Simulation summary

DFT-r2SCAN predicts that TiSi in Cmmm, #65 has a cell volume per atom of 14.4 Å³/atom.
PET-OMat-S (machine-learned potential) predicts that CaMgH$_{4}$ in P2$_{1}$/m, #11 has a cell volume per atom of 10.7 Å³/atom.
GFN1-xTB (tight binding) gives 2H-WSe$_{2}$ (at 1.5 GPa) a cell volume per atom of 18.3 Å³/atom. As measured, WSe2 (P63/mmc) at ambient pressure has a volume of 20.26 Å³/atom (diffraction).
PBE+D3(BJ) gives NaCuH$_{2}$O$_{2}$ in Pccm, #49 (remark: doubtful: it relaxed to a cell whose proportions differ from the given one's by over 8%) a cell volume per atom of 9.0 Å³/atom.
PET-OMAD-S (machine-learned potential) gives Zn4SSeTe2 in Pm (at 0.5 GPa) a cell volume per atom of 24.1 Å³/atom.
PBE+U gives NaCaNi$_{2}$F$_{7}$ in Imma, #74 a cell volume per atom of 12.7 Å³/atom.
MACE-MPA-0 (machine-learned potential) gives LaLuO$_{3}$ in P3m1, #156 a cell volume per atom of 14.7 Å³/atom.
DFT-PBEsol predicts that BaCoWSnO$_{6}$ in F$\bar{4}$3m, #216 has a cell volume per atom of 12.6 Å³/atom.
DFT-PBEsol predicts that ordered Sc$_{0.5}$In$_{0.5}$N in P$\bar{6}$m2, #187 (+3.6% [0001] uniaxial strain) has a cell volume per atom of 14.2 Å³/atom.
SevenNet-l3i5 (machine-learned potential) predicts that PbSrCrBiSe$_{6}$ in F$\bar{4}$3m, #216 has a cell volume per atom of 28.6 Å³/atom.
rigid-ion Morse (force field) gives monoclinic Li$_{2}$ZrO$_{3}$ in C2/c, #15 (biaxial ε$_{∥}$ = +1.5%, (001) plane) a cell volume per atom of 10.3 Å³/atom.
SevenNet-0 (machine-learned potential) gives Zr3HfO8 in Pmm2 a cell volume per atom of 11.6 Å³/atom.
DFT-PBE gives YCd$_{4}$PO$_{4}$ in P4/mmm, #123 (biaxial ε$_{∥}$ = +2.4%, (001) plane) a cell volume per atom of 17.5 Å³/atom.
RPBE+D3 gives matlockite-type BiOI a cell volume per atom of 25.6 Å³/atom. Experiment gives it a volume of 24.34 Å³/atom (295 K, diffraction).
MACE-MPA-0+D3(BJ) (machine-learned potential) gives LaTaO4 in P2/c a cell volume per atom of 13.8 Å³/atom. Experiment gives LaTaO4 (Cmc21) a volume of 13.70 Å³/atom (diffraction).
DFT-PBE predicts that ordered Hf$_{0.5}$Ti$_{0.5}$O$_{2}$ in Pmn2$_{1}$, #31 (at 10 GPa) has a cell volume per atom of 11.2 Å³/atom.